orthorhombic ZnSiO3 pyroxene: calculated and measured properties

Formation energy. Measurements give -1232 kJ/mol, or -2.554 eV/atom (formation enthalpy, orthorhombic). Calculations give -2.497 eV/atom with r2SCANh and -2.461 eV/atom with r2SCAN meta-GGA.

Volume. Experiment gives 10.91 Å³/atom (diffraction). Calculations give 11.01 Å³/atom with r2SCANh and 11.08 Å³/atom with r2SCAN meta-GGA.